SrPtSn2Ge [I4mm], cell parameters taken from SrNiSn2Ge / DFT (PBEsol) / B_0: 106 GPa
Zr2FeSi2 [C2/m] / PET-OMat-S (machine-learned potential) / B_0: 156 GPa
IrCo2AgAl4 [C2] / MACE-MPA-0 (machine-learned potential) / B_0: 162 GPa
Pd2CuSn4 [C2/m] / MACE-MPA-0 (machine-learned potential) / B_0: 65 GPa
NaCl-type ThS / r2SCAN meta-GGA / B_0: 123 GPa; vs experiment: bulk modulus 145 GPa (high-pressure X-ray diffraction)
ScAg2GaS4 [C2], C2 atomic arrangement / PET-MAD-S 1.6 (machine-learned potential) / B_0: 58 GPa
ThNF [R-3m] / SevenNet-0 (machine-learned potential) / B_0: 112 GPa
V3Ga3Al2 [Pmmm] / HSE06 hybrid DFT / B_0: 144 GPa
InSn3 [I-42d] / MACE-MPA-0 (machine-learned potential) / B_0: 39 GPa
Cs2AuAs [Cmcm] / r2SCAN meta-GGA / B_0: 18 GPa
CaRuAs [P4/nmm] / r2SCAN+D3(BJ) / B_0: 87 GPa
MnReB8 [P2/m] / DFT (PBEsol) / B_0: 291 GPa